According to r²SCAN, CaCH2O3Cl (space group C2/m) (+1% biaxial strain in the (001) plane) has a longest distance from C to its first shell of neighbours of 1.262 Å and a strain normal to the (001) plane of -0.703 %. According to SCAN, spinel Ni₃S₄ has a density of states within about 0.4 eV of the Fermi level of 0.572 states/eV per atom. According to r²SCAN, a two-dimensional crystal of VOBr (biaxially strained in plane by +2%) has a net moment of 0.67 μB per atom. At the MACE-MPA-0 (machine-learned potential) level, GeSi₃ (space group P3m1) shows a bulk modulus of 81 GPa. According to GGA-PBEsol, a sheet of Mn2S2Se (on the lattice of Ti2S2Se) has a work function of 5.51 eV. At the GGA-PBEsol level, AlInO3 (space group R3c) (-4.5% uniaxial strain along [11-20]) shows a calculated band gap of 2.65 eV. According to PBE+D3(BJ), Sb2Se2Te (space group R-3m) (+1% biaxial strain in the (0001) plane) has a lowest optical phonon at the zone centre (negative if imaginary) of 57.84 cm⁻¹. When unstrained ZnGeN2 (Pna21) is measured, the volume is 11.40 Å³/atom (diffraction). At the DFT-LDA level, ZnGeN₂ (space group P3m1) ([11-20] axis strained uniaxially by +0.8%) shows a volume of 11.3 Å³ per atom. According to MACE-MPA-0+D3(BJ) (machine-learned potential), HfSnSSe₃ (space group P3m1) (biaxially strained by -2% in the (0001) plane) has an energy relative to the unstrained cell of 8.485 meV/atom and a mean in-plane stress, positive in tension of -2.912 GPa. According to DFT-LDA, a two-dimensional crystal of Zn₂NBr (biaxially strained in plane by +1%) has an energy relative to the unstrained cell of 2.338 meV/atom and a mean in-plane stress, positive in tension of 1.425 N/m. According to GGA-PBE, Ti4Ni7Ga2 (space group Pbam) has a lattice constant a of 5.910 Å, a lattice constant b of 15.73 Å and a lattice constant c of 3.658 Å. According to GW (G0W0 from PBEsol), TiAsCl (space group P3m1) (+1% biaxial strain in the (0001) plane, other dimensions held) has a calculated band gap of 0.88 eV. Measurements on unstrained TiO2 (rutile, P42/mnm) find a smallest direct gap of 3.2 eV. At the GLLB-SC level, rutile TiO₂ (space group P4₂/mnm) (biaxially strained by -2.4% in the (100) plane) shows a calculated smallest direct gap of 4.022 eV. At the r²SCAN level, W₂CSi (space group R-3m) shows an energy of formation of 0.15 eV per atom. According to DFT-LDA, beta-MgCl₂ (space group P-3m1) has a bulk modulus of 27 GPa. At the PET-MAD-S 1.6 (machine-learned potential) level, KAgB₂H₈ (space group P3m1) shows a lowest optical phonon at the zone centre (negative if imaginary) of -556.1 cm⁻¹. According to CHGNet 0.3.0 (machine-learned potential), YP (space group Fm-3m) has a longitudinal speed of sound in a polycrystal of 5.276 km/s, a transverse speed of sound in a polycrystal of 2.362 km/s and an elastic Debye temperature of 279.5 K. According to GGA-PBEsol, Sc₂C (space group P-3m1) has a volume of 17.6 Å³ per atom. As measured, ZrO2 (monoclinic, P21/c) at ambient pressure has a highest zone-centre phonon of 753 cm⁻¹ (powder, Raman spectroscopy). According to GGA-PBE, c-ZrO₂ (under 8 GPa) (remark: without LO-TO splitting) has a top optical phonon of 573 cm⁻¹. According to PBE+U, FeNiV2O8 (space group C2/m) has a largest spin moment on one atom of 4.260 μB. When Cu (Fm-3m) is measured, the volume is 11.79 Å³/atom (293 K, diffraction). At the GGA-PBEsol level, hcp Cu shows a volume of 11.3 Å³ per atom. At the GGA-PBE level, a two-dimensional crystal of VSe₂ (biaxially strained in plane by +1.5%) (remark: not the ground state) shows a work function of 5.04 eV. According to r²SCAN, CoPt₄Pd₃Si₈ (space group Pm) ([100] axis strained uniaxially by +1.2%) has a density of states within about 0.4 eV of the Fermi level of 0.242 states/eV per atom, an energy relative to the unstrained cell of 1.307 meV/atom and a uniaxial stress, positive in tension of 2.344 GPa. According to r²SCAN, Ni₄Pb₂O₉F₂ (space group C2/m) has a largest spin moment on one atom of 1.350 μB.